First-principles data

mBEEF predicts that Cs4AuBr2Cl [P2/m, no. 10] has an energy of formation of -1.7 eV/atom.
PBEsol predicts that ZrNb3O6 [R-3, no. 148] has an energy of formation of -2.7 eV/atom.
rVV10 gives 3R-MoTe2 [R3m] an energy of formation of -0.2 eV/atom. Experimentally, MoTe2 (P21/m) has a formation enthalpy of -84 kJ/mol (powder, 298.15 K, quoted from O'Hare and Hope).
TPSS gives ScZrN [P-6m2, no. 187] (remark: doubtful: it includes the strain energy of another functional's geometry) an energy of formation of -1.3 eV/atom.
PBEsol predicts that RbKF2 [R-3m] has an energy of formation of -2.7 eV/atom.
r²SCAN+rVV10 predicts that MgPb4Te2S2Se [C2/m] has an energy of formation of -0.7 eV/atom.
LDA gives Sn3TeSeI2 [Cm] an energy of formation of -0.5 eV/atom.
RPA@r²SCAN predicts that TiN [P63/mmc, no. 194] (initial structure: NiAs type) has an energy of formation of -1.5 eV/atom. In experiments on TiN (NaCl type, Fm-3m), the formation enthalpy is -336 kJ/mol (298 K).
PBEsol gives Hg3SeTe2 [P63mc, no. 186] an energy of formation of -0.1 eV/atom.
PET-OMat-S (machine-learned potential) predicts that Mg2LaPt2 [I4/mmm, no. 139] has an energy of formation of -0.9 eV/atom.
r²SCAN+D3(BJ)-ATM gives CaAlAsO [P63mc, no. 186] an energy of formation of -2.1 eV/atom.
HSE06 gives SnS [P3m1, no. 156] (remark: doubtful: it includes the strain energy of another functional's geometry) an energy of formation of -0.3 eV/atom. Measurements on SnS (Pnma) find a formation enthalpy of -100 kJ/mol (298 K).
rev-vdW-DF2 predicts that ordered In0.5Al0.5As0.5Sb0.5 [P2221, no. 17] has an energy of formation of -0.2 eV/atom.
SevenNet-l3i5 (machine-learned potential) gives LuScCu2O2Te2 [P4mm, no. 99] an energy of formation of -1.8 eV/atom.
HSE06 gives Li3CaRu2Ga6 [R3m, no. 160] an energy of formation of -0.4 eV/atom.
PBEsol predicts that RbLiCd3O4 [Cm, no. 8] has an energy of formation of -1.2 eV/atom.
HSE06 gives Pb6SnS7 [R-3m, no. 166] an energy of formation of -0.5 eV/atom.
MS2 predicts that ordered LaOBr0.25Cl0.25I0.5 [I4mm, no. 107] (remark: doubtful: it includes the strain energy of another functional's geometry) has an energy of formation of -3.1 eV/atom.
r²SCAN predicts that GaPOSeS2 [P1] has an energy of formation of -0.9 eV/atom.
LDA predicts that ZnY2O4 [Fd-3m, no. 227] (remark: doubtful: it includes the strain energy of another functional's geometry) has an energy of formation of -3.1 eV/atom.
HSE06 gives In2Si2O7 [C2/m, no. 12] an energy of formation of -2.4 eV/atom.
HSE06 gives InAl2GaBAs5 [Cm, no. 8] an energy of formation of -0.3 eV/atom.
r²SCAN gives Hf2NiGa [P4/mmm, no. 123] an energy of formation of -0.4 eV/atom.
LAK gives Cd4SeO3 [P-43m, no. 215] an energy of formation of -1.1 eV/atom.